TASK run on tetragonal Ba2SeH2 (I4/mmm), +0.5% biaxial strain in the (100) plane finished: calculated VBM–CBM gap = 3.48 eV
r2SCAN run on hexagonal Al7Sb (P-6m2) finished: calculated VBM–CBM gap = 0.00 eV
HSE06 run on rhombohedral V2NbMoC3 (R3m) finished: calculated VBM–CBM gap = 0.00 eV
HSE06 run on cubic GaNbO4 (F-43m), on the lattice of AlNbO4 finished: calculated VBM–CBM gap = 6.70 eV
MS2 run on tetragonal SrAuCuSi2 (I-4m2) finished: calculated VBM–CBM gap = 0.00 eV
HSE06 run on trigonal NbMoSe3Te (P3m1) finished: calculated VBM–CBM gap = 0.00 eV
mBEEF run on 2H-NbSe2 finished: calculated VBM–CBM gap = 0.00 eV [measured: band gap = 0 eV (2H, a metal, no gap)]
HISS run on tetragonal Lu5In (P4/mmm) finished: calculated VBM–CBM gap = 0.00 eV
BLYP run on orthorhombic Ag2GeSeTe2 (Cmc21) finished: calculated VBM–CBM gap = 0.00 eV
HSE06 run on orthorhombic In3AlAs4 (Pmm2) finished: calculated VBM–CBM gap = 0.92 eV
r2SCAN+D3(BJ) run on monoclinic Zr2PbGeS6Se2 (Cm) finished: calculated VBM–CBM gap = 0.69 eV
PBEsol+SOC run on LaGe2Al2 (I4/mmm) finished: calculated VBM–CBM gap = 0.00 eV [measured: LaGe2Al2 (P-3m1): band gap = 0 eV (a metal, no gap)]
TASK run on monoclinic Ge3Se2Te (C2/c) finished: calculated VBM–CBM gap = 0.29 eV
HSE06 run on Na3LiH4S4 (P1), on the lattice of Na3LiH4Se4 finished: calculated VBM–CBM gap = 4.23 eV
LDA run on NaTlSe2 (R3m), on the lattice of NaInSe2 (remark: doubtful: the gap is so narrow that the bands may be crossed or inverted) finished: calculated VBM–CBM gap = 0.10 eV
r2SCAN0 run on tetragonal Cs3RbTe2 (P-4m2), on the lattice of Cs3RbSe2 finished: calculated VBM–CBM gap = 3.55 eV
r2SCAN run on orthorhombic PdSb2 (Pnnm) finished: calculated VBM–CBM gap = 0.00 eV [measured: PdSb2 (Pa-3): band gap = 0 eV (a metal, no gap)]
HSE06 run on hexagonal YAu2Ga3 (P6/mmm), on the lattice of YRh2Ga3 finished: calculated VBM–CBM gap = 0.00 eV
HSE06 run on cubic CaAgP (F-43m) finished: calculated VBM–CBM gap = 0.74 eV
WC run on trigonal CaSn2 (P-3m1), +4.5% uniaxial strain along [11-20], other dimensions held finished: calculated VBM–CBM gap = 0.00 eV
HISS run on Si4GeSn3 (Pmm2) finished: calculated VBM–CBM gap = 0.63 eV
TPSSh run on tetragonal GaAlBi2 (I-42d) finished: calculated VBM–CBM gap = 0.00 eV
optB88-vdW run on trigonal Hf2Ti2CN3 (P3m1) finished: calculated VBM–CBM gap = 0.00 eV
WC run on MnFeGa2 (Fm-3m) finished: calculated VBM–CBM gap = 0.00 eV